Computed values

At the HSE06@PBE level, Y$_3$Si$_6$N$_{11}$ in P4bm, no. 100 (under an applied pressure of 9 GPa) shows a computed smallest direct gap of 4.601 eV.
According to r2SCAN+rVV10, AlB$_3$N$_3$As in Pmm2, no. 25 (remark: doubtful: the k-mesh, or the interpolation on it, may be too coarse) has a DOS within ~0.2 eV of E$_F$ of 0.104 states/eV per atom.
According to PBE, B2 BePd in Pm$\bar{3}$m, no. 221 (remark: doubtful) has a DOS within ~0.4 eV of E$_F$ of 0.340 states/eV per atom.
Measurements on MgSiO3 (R-3) find a highest zone-centre phonon of 802 cm⁻¹ (powder, 293 K, Raman spectroscopy). According to MACE-MPA-0 (machine-learned potential), MgSiO$_3$ in R3c, no. 161 (remark: without LO-TO splitting) has an ω$_{max}$(Γ) of 823 cm⁻¹.
At the AM05 level, Ag$_3$Cu$_3$Sn$_2$ in Pmm2, no. 25 shows a heat of formation of 0.06 eV/atom.
According to LDA, Sc$_2$InAlO$_6$ in R3, no. 146 (R3 chemical order, 46% hetero-pairs) has a lattice parameter a of 5.206 Å, a c-axis length of 13.67 Å, a ρ of 5.086 g/cm³ and an average nearest-neighbor distance of 1.964 Å.
At the PBEsol level, CuO in P4$_2$/mmc, no. 131 (+1% [100] uniaxial strain) shows a DOS within ~0.2 eV of E$_F$ of 0.542 states/eV per atom, an average band velocity magnitude at E$_F$ of 3.045 10⁵ m/s, a ΔE vs. the undeformed cell of 0.390 meV atom⁻¹ and a uniaxial normal stress (compression negative) of 1.303 GPa.
According to rigid-ion Morse (force field), MgZn2O3 in P-3m1 (+4.5% biaxial strain in the (0001) plane, other dimensions held) has a ΔE vs. the undeformed cell of 45.11 meV atom⁻¹ and a direction-averaged in-plane stress σ$_{ip}$ (positive for tension) of 15.59 GPa.